Simulation summary

With r²SCAN, we obtain for ScZr3C3Cl2 [P3m1] a bulk modulus B of 64 GPa.

With r²SCAN, we obtain for Hf3Ni2S6 [#157] a bulk modulus B of 91 GPa.

With r2SCAN+rVV10, we obtain for CdMgS2 [#122] a bulk modulus B of 62 GPa.

Calculations on BaSSbY [#129] with r2SCAN+rVV10 yield a bulk modulus B of 54 GPa.

With r2SCAN+rVV10, we obtain for Hg3S2Se4Zn3 [#43] a bulk modulus B of 64 GPa.

With GGA-PBEsol, we obtain for AsNaP5Pd3 [#15] a bulk modulus B of 102 GPa.

Calculations on AlSe (aluminum monoselenide) [#160] with r2SCAN+rVV10 yield a bulk modulus B of 31 GPa.

With r2SCAN+U+rVV10, we obtain for O5SbV [#62] a bulk modulus B of 67 GPa.

With r²SCAN, we obtain for TaNb2Re3 [Pm] a bulk modulus B of 277 GPa.

With r²SCAN, we obtain for Hf3N8Nb4 [#194] a bulk modulus B of 277 GPa.

Calculations on Sr2SnO4 (strontium orthostannate) [#55] with r2SCAN+rVV10 yield a bulk modulus B of 120 GPa. As measured, Sr2SnO4 (I4/mmm) has a bulk modulus of 122 GPa (powder, synchrotron XRD in a diamond anvil cell).

With r²SCAN, we obtain for Al5BeLi4Mg4NaTe20Zn5 [#82] a bulk modulus B of 38 GPa.

Calculations on CO2Sc3 [#63] with r²SCAN yield a bulk modulus B of 169 GPa.

With r2SCAN+rVV10, we obtain for rock-salt ZrC [Fm-3m] a bulk modulus B of 234 GPa. Measurements on it find a bulk modulus of 206 GPa (298 K).

Calculations on Rh4ScSi2 [#136] with GGA-PBEsol yield a bulk modulus B of 213 GPa.

With GGA-PBEsol, we obtain for pyrite-type platinum diarsenide a bulk modulus B of 156 GPa. As measured, PtAs2 (Pa-3) has a bulk modulus of 224 GPa (cubic pyrite, powder, synchrotron X-ray diffraction in diamond anvil cell).